Calculated properties

Q: What does r²SCAN give for the titanium copper oxide Ti₄CuO₂ (P3̄m1)?
A: The net magnetic moment is 0.0 μB per atom.

Q: What does RPBE give for a (0001)-oriented surface of lanthanum iridium chloride La₄Ir₂Cl (R3̄m)?
A: The adsorption energy of H by RPBE is -0.41 eV.

Task: estimate the HSE result for SnCdCu₂Te₃S (Cm).
Answer: volume 28 Å³ per atom

Q: What does r2SCAN+rVV10 give for a (101)-oriented surface of RhAu intermetallic (P4/mmm)?
A: The work function is 5.4 eV.

Q: What does r²SCAN give for the vanadium tungsten carbide V₁₅WC₈ (Cm)?
A: The shear modulus is 115 GPa and the Young's modulus is 298 GPa.

Task: estimate the r2SCAN+rVV10 result for the (111) surface of Ti2TcIr (Fm-3m).
Answer: surface energy 3.5 J/m²

Task: estimate the r²SCAN result for the manganese nickel silicide Mn₂Ni₅Si (P4/mmm).
Answer: bulk modulus 182 GPa

Task: estimate the r²SCAN result for the ordered Mg₀.₈Zn₀.₂Se(110) surface (Cmc2₁).
Answer: surface energy 0.5 J/m²

Q: What does rev-vdW-DF2 give for La2SbI2 (R-3m)?
A: The volume is 39 Å³ per atom.

Q: What does r²SCAN give for Zr36Ga12O12N (Pm) (no spin)?
A: The volume is 17 Å³ per atom.

Task: estimate the the study of doping limits (r2SCAN+rVV10, against HSE06's band edges) result for the indium aluminum nitride In₂AlN₃ (Cmc2₁).
Answer: n-type doping limit below the conduction-band bottom -1.80 eV, p-type doping limit above the valence-band top 0.24 eV and lower doping limit -1.80 eV

Q: What does r²SCAN give for the (310) surface of ThCu4Al8 (I4/mmm)?
A: The work function is 4.2 eV.

Task: estimate the r2SCAN+rVV10 result for a (101̄4)-oriented surface of lithium bismuth sulfide LiBiS₂ (R3̄m).
Answer: semilocal electron affinity 3.17 eV and semilocal ionisation energy 4.88 eV

Task: estimate the r²SCAN result for a (100)-oriented surface of strontium manganese oxide Sr₇Mn₄O₁₅ (P2₁/c).
Answer: ionization potential 3.5 eV

Q: What does r²SCAN give for PrAsO (Imm2)?
A: The volume is 21 Å³ per atom.

Q: What does a hybrid's calculation of manganese's light (HSE06 ΔSCF on r2SCAN+U's structure, scaled to measurement) give for Ca3CoScO6 (R-3c)?
A: The energy of Mn²⁺'s emission is 2.248 eV.

Task: estimate the r²SCAN result for the strontium gold sulfide SrAu₂S₂ (I4₁/amd).
Answer: density 7.42 g/cm³, energy above competing phases 2 meV/atom and cohesive energy 3.96 eV/atom

Q: What does r²SCAN give for Zr₂BN (Cmcm)?
A: The formation energy is -1.4 eV per atom.

Task: estimate the r2SCAN+rVV10 result for In₃₂BP₃₁ (P4̄3m).
Answer: bulk modulus 70 GPa

Task: estimate the HSE result for the silver magnesium gallium telluride AgMgGaTe₃ (Cm).
Answer: calculated least direct gap 1.09 eV

Q: What does r²SCAN give for a (112̄1)-oriented surface of HfCoGa intermetallic (P6̄2m)?
A: The adsorption energy of whole H2 in r2SCAN is -0.26 eV.

Task: estimate the r²SCAN result for a neutral S vacancy defect (VS) in CsGeTaS₅ (P1̄) (μ_S at the S-rich limit).
Answer: formation energy 1.1 eV

Task: estimate the r²SCAN result for Al15Ge16O45(BO3) (P3).
Answer: density 4.17 g/cm³, energy above competing phases 48 meV/atom and cohesive energy 5.64 eV/atom

Q: What does r²SCAN give for a (130)-oriented surface of niobium aluminum carbide Nb₃AlC (Cmcm)?
A: The adsorption energy of F by r2SCAN is -2.175 eV.

Q: What does r²SCAN give for Sm₂B₄O₉ (P1̄)?
A: The volume is 10 Å³ per atom.

Task: estimate the HSE result for ZnGeTeO₆ (P4₂nm).
Answer: calculated least direct gap 2.72 eV

Task: estimate the r2SCAN+rVV10 result for the potassium zinc arsenide KZnAs (P6₃/mmc).
Answer: energy of the cheapest swap of two unlike atoms 2.73 eV

Task: estimate the band alignment (HSE06, as a correction to r2SCAN) result for a (110)-oriented surface of lutetium vanadium oxide LuVO₄ (C2/m).
Answer: barrier for electrons from cubic SiC by HSE06 1.49 eV, barrier for holes from cubic SiC by HSE06 1.10 eV and limiting barrier from cubic SiC by HSE06 at the most stable face 1.10 eV

Q: What does r²SCAN give for a (111)-oriented surface of La₃Ga intermetallic (Pm3̄m)?
A: The work function is 3.0 eV.

Task: estimate the r2SCAN+rVV10 result for SnAu₂CdSeS₃ (Cm).
Answer: density 6.81 g/cm³, energy above competing phases 141 meV/atom and cohesive energy 3.32 eV/atom

Task: estimate the rev-vdW-DF2 result for CO₂ phase I.
Answer: formation energy -1.4 eV per atom

Q: What does the study of adsorption in HSE06+D4 (starting from r2SCAN's structures) give for the (110) surface of InGa7As8 (F-43m) (remark: on one of two sides that nearly tie)?
A: The adsorption energy of CO by HSE06+D4 is -0.44 eV.